Computed values

In experiments on KSb5S8 (Pc), the optical gap is 1.82 eV (crystalline). With an optimally tuned hybrid with r²SCAN's spin-orbit coupling, we obtain for monoclinic KSb5S8 (Pc, No. 7) (on the r2SCAN+rVV10 structure) a calculated Eg of 2.2 eV.

In the lab, NaBa4Sb3O12 (Im-3m) shows a = 8.278 Å (298 K, diffraction). Calculations on cubic NaBa4Sb3O12 (Im-3m, No. 229) with PBEsol yield an a of 8.278 angstrom.